{"compound": "Ta5C6 (tantalum carbide)", "space_group": "Cmmm", "system": "lattice fixed to that of Ta5B6", "method": "r2SCAN", "DOS within ~0.4 eV of EF [states/eV per atom]": 0.317}
{"compound": "V6MnCo intermetallic", "space_group": "Cmmm", "system": "at 7.5 GPa", "method": "r2SCAN", "DOS within ~0.4 eV of EF [states/eV per atom]": 0.800}
{"compound": "Ta2Sn3Te10 (tantalum tin telluride)", "space_group": "P-3m1", "system": "+2% biaxial strain parallel to (0001)", "method": "r2SCAN+D3(BJ)", "DOS within ~0.4 eV of EF [states/eV per atom]": 0.495, "strain energy [meV per atom]": 6.792, "avg. in-plane stress (+ = tension) [GPa]": 1.791}
{"compound": "Hf6Co4Cu5Au intermetallic", "space_group": "Amm2", "system": "-2.4% axial strain along [001] at fixed cross-section", "method": "AM05", "DOS within ~0.4 eV of EF [states/eV per atom]": 0.720}
{"compound": "Mn3Co4Ge (manganese cobalt germanide)", "space_group": "Fmmm", "method": "PBEsol", "remark": "doubtful: it relaxed to a cell whose proportions differ from the given one's by over 8%", "DOS within ~0.4 eV of EF [states/eV per atom]": 0.603, "spin polarisation near the Fermi level [%]": 79.84, "largest single-site spin moment (m_max) [Bohr magnetons]": 2.909}
{"compound": "Mn2Ga5 intermetallic", "space_group": "P4/mbm", "system": "(110) in-plane biaxial strain of +3.6%, no out-of-plane cell relaxation", "experiment": "unstrained Mn2Ga5 (P4/mbm): ordered moment = 1.777 μB (for Mn, neutron diffraction)", "method": "r2SCAN", "DOS within ~0.4 eV of EF [states/eV per atom]": 0.457, "spin polarisation near the Fermi level [%]": -9.65, "largest single-site spin moment (m_max) [Bohr magnetons]": 3.491}
{"compound": "VPt2Al4", "space_group": "R-3m", "method": "mBEEF", "remark": "not the ground state", "DOS within ~0.4 eV of EF [states/eV per atom]": 0.385, "largest single-site spin moment (m_max) [Bohr magnetons]": 2.327}
{"compound": "Cu2SnTe3 (copper tin telluride)", "space_group": "Cmc2_1", "method": "PBEsol", "DOS within ~0.4 eV of EF [states/eV per atom]": 0.333}
{"compound": "Sn4Zn4Te3Se5", "space_group": "Cmm2", "system": "Cmm2 order with 42% unlike pairs", "method": "rev-vdW-DF2", "DOS within ~0.4 eV of EF [states/eV per atom]": 0.137}
{"compound": "UPd2Ge2 (uranium palladium germanide)", "space_group": "I4/mmm", "experiment": "ordered moment = 2 μB (ThCr2Si2 type, for U)", "method": "r2SCAN", "DOS within ~0.4 eV of EF [states/eV per atom]": 0.914, "largest single-site spin moment (m_max) [Bohr magnetons]": 2.537}
{"compound": "Sr7In3O2 (strontium indium oxide)", "space_group": "Cmmm", "system": "+2% axial strain along [100] at fixed cross-section", "method": "r2SCAN", "DOS within ~0.4 eV of EF [states/eV per atom]": 0.420, "strain energy [meV per atom]": 2.093, "σ (uniaxial, tension positive) [GPa]": 1.259}
{"compound": "Nb2RuIrO8 (niobium ruthenium iridium oxide)", "space_group": "Imm2", "system": "+1.5% biaxial strain parallel to (001)", "method": "LDA", "DOS within ~0.4 eV of EF [states/eV per atom]": 0.345, "spin polarisation near the Fermi level [%]": -8.52, "largest single-site spin moment (m_max) [Bohr magnetons]": 0.321, "strain energy [meV per atom]": 6.194, "avg. in-plane stress (+ = tension) [GPa]": 6.221}
{"compound": "CrRu2MgZn intermetallic", "space_group": "Pmmn", "system": "+2.25% biaxial strain parallel to (100)", "method": "optB86b-vdW", "DOS within ~0.4 eV of EF [states/eV per atom]": 0.851}
{"compound": "Mn2PtAl3 intermetallic", "space_group": "Pmmm", "system": "↑↓↑↓ spin order", "method": "r2SCAN", "remark": "doubtful: it relaxed to a cell whose proportions differ from the given one's by over 8%", "DOS within ~0.4 eV of EF [states/eV per atom]": 0.423, "largest single-site spin moment (m_max) [Bohr magnetons]": 3.220}
{"compound": "FeNi9Zn2 intermetallic", "space_group": "P4/mmm", "system": "-1% biaxial strain parallel to (001)", "method": "GAM", "DOS within ~0.4 eV of EF [states/eV per atom]": 1.008, "spin polarisation near the Fermi level [%]": -56.50, "largest single-site spin moment (m_max) [Bohr magnetons]": 2.986}
{"compound": "Pt2NiAl3 intermetallic", "space_group": "I-42d", "method": "r2SCAN", "DOS within ~0.4 eV of EF [states/eV per atom]": 0.532, "configurational energy (P-4m2 ordering taken as zero) [meV per atom]": 8.674}
{"compound": "Ti2TaMoC3 (titanium tantalum molybdenum carbide)", "space_group": "P-1", "system": "+1% biaxial strain parallel to (010)", "method": "r2SCAN", "DOS within ~0.4 eV of EF [states/eV per atom]": 0.420, "strain energy [meV per atom]": 3.303, "avg. in-plane stress (+ = tension) [GPa]": 4.411}
{"compound": "Li3NpS4 (lithium neptunium sulfide)", "space_group": "Pmmm", "method": "mTASK", "DOS within ~0.4 eV of EF [states/eV per atom]": 0.510, "spin polarisation near the Fermi level [%]": 70.94, "largest single-site spin moment (m_max) [Bohr magnetons]": 3.002}
{"compound": "Nb3Fe2Ni intermetallic", "space_group": "I4/mmm", "method": "r2SCAN", "remark": "doubtful", "DOS within ~0.4 eV of EF [states/eV per atom]": 0.928, "spin polarisation near the Fermi level [%]": 28.29, "largest single-site spin moment (m_max) [Bohr magnetons]": 2.071}
{"compound": "HfZrTa4Mo2C6", "space_group": "Pm", "system": "-0.75% biaxial strain in the (010) plane", "method": "HSE12s", "DOS within ~0.4 eV of EF [states/eV per atom]": 0.178}
{"compound": "NpB2Si", "space_group": "R-3m", "method": "r2SCAN", "DOS within ~0.4 eV of EF [states/eV per atom]": 0.527, "spin polarisation near the Fermi level [%]": 32.33, "largest single-site spin moment (m_max) [Bohr magnetons]": 3.511}
{"compound": "FePt2Ni8 intermetallic", "space_group": "C2/m", "method": "PBEsol", "DOS within ~0.4 eV of EF [states/eV per atom]": 1.229, "spin polarisation near the Fermi level [%]": -47.24, "largest single-site spin moment (m_max) [Bohr magnetons]": 2.859}
{"compound": "SrCa3Pt2Pd intermetallic", "space_group": "R3m", "system": "R3m atomic arrangement with 25% mixed pairs", "method": "HISS", "DOS within ~0.4 eV of EF [states/eV per atom]": 0.270}
{"compound": "SnMo3SSe7", "space_group": "Pm", "method": "GFN1-xTB (tight binding)", "remark": "doubtful: it relaxed to a cell whose proportions differ from the given one's by over 8%", "DOS within ~0.4 eV of EF [states/eV per atom]": 0.339}